First-principles data

Formula, Symmetry, Method, Remark, Highest zone-center phonon [cm-1], experiment
triclinic Ti₂Ta₃V₃O₁₆, P1̄, r2SCAN meta-GGA, without LO-TO splitting, 852, -
monoclinic Na₁₄Cu₇Ti₅Sn₂O₂₈, C2/m, r2SCAN+U, without LO-TO splitting, 654, -
BeAlF5, C2/c, r2SCAN meta-GGA, without LO-TO splitting, 879, -
monoclinic Hg₃AlSn₂F₉, C2/m, B3LYP, without LO-TO splitting, 553, -
Ba2MgB3C3O9N3, R3, HSE06 hybrid DFT, without LO-TO splitting, 1600, -
triclinic Na₄MgFe₃(PO₄)₄, P1̄, r2SCAN+U, without LO-TO splitting, 1124, -
orthorhombic MgBeSiO₄, Cmcm, r2SCAN meta-GGA, without LO-TO splitting, 965, -
rhombohedral Ba₈Hf₃Zr₅O₂₄, R3̄m, r2SCAN meta-GGA, without LO-TO splitting, 807, -
stoiberite (Cu₅V₂O₁₀), -, r2SCAN+U, without LO-TO splitting, 983, -
orthorhombic BaBiO₂I, Pnma, HSE06+D3, without LO-TO splitting, 587, -
tetragonal ZnBe₄(CN₂)₅, P4₂/mmc, r2SCANh, without LO-TO splitting, 2171, -
Ta3V5O20, P1, r2SCAN+U, without LO-TO splitting, 1062, -
trigonal CaLa₄Ti₄O₁₅, P3̄c1, GGA-PBEsol, without LO-TO splitting, 771, -
Li4Al2Ti5Nb4O25, P1, HSEsol, without LO-TO splitting, 1051, -
NaCdBSe3, P-1, r2SCANh, without LO-TO splitting, 763, -
triclinic MgWO₄, P1̄, r2SCAN+U, without LO-TO splitting, 969, "MgWO4 (wolframite, P2/c): highest zone-centre phonon 916.8 cm⁻¹ (single crystal, Raman scattering)"